Computed values

## silver thioarsenate (Ag₃AsS₄) (space group Pmn2₁), point defect Cdᵢ
the study of a defect in DD-RSH-CAM (with r2SCAN's lattice and size correction) results
defect's donor level by DD-RSH-CAM, below the conduction-band bottom: 1.01 eV
defect's deepest level by DD-RSH-CAM, from the nearer band edge: 1.01 eV

## La₂TeI₂ (space group P3̄m1)
r2SCAN+rVV10 results
volume: 38.9 Å³/atom

## Pr₄Pt₃Te (space group Cmcm)
DFT (r2SCAN) results
formation energy: -1.30 eV/atom

## defect chalcopyrite zinc aluminum telluride, (102)-oriented surface
DFT (r2SCAN) results
surface energy: 0.45 J/m2

## NaErS₂ (space group I4₁/amd)
hybrid DFT (HSE06) results
remark: 4f levels left out
computed least direct gap: 3.00 eV

## KFePO₄ (space group P2₁/c)
r2SCAN+U results
volume: 14.7 Å³/atom

## SrNb₄O₆ (space group P4/mmm), point defect Fᵢ
DFT (r2SCAN) results
remark: with the framework broken
binding energy of one added F atom: 3.54 eV

## Zn4V2O9 (space group P21), In on V's site
r2SCAN, against HSE06's band edges results
peak of the defect's emission: 1.91 eV
defect's classical barrier to capture: 1.09 eV

## ErYAl (space group Pnma)
DFT (r2SCAN) results
shear modulus: 33 GPa
Young's modulus: 83 GPa

## spinel zinc gallate
evGW0 from r2SCAN results
least direct gap by evGW0: 5.52 eV

## Pb₃Fe₂Te₂O₁₂ (space group Cc), (111̄)-oriented surface
DFT (r2SCAN) results
surface energy: 0.64 J/m2

## Fe₃Sn (space group P6₃/mmc)
DFT (PBEsol) results
magnetic moment: 1.64 μB/atom
expt.: saturation moment per atom = 1.7 μB (single crystal, 2 K, SQUID magnetometry)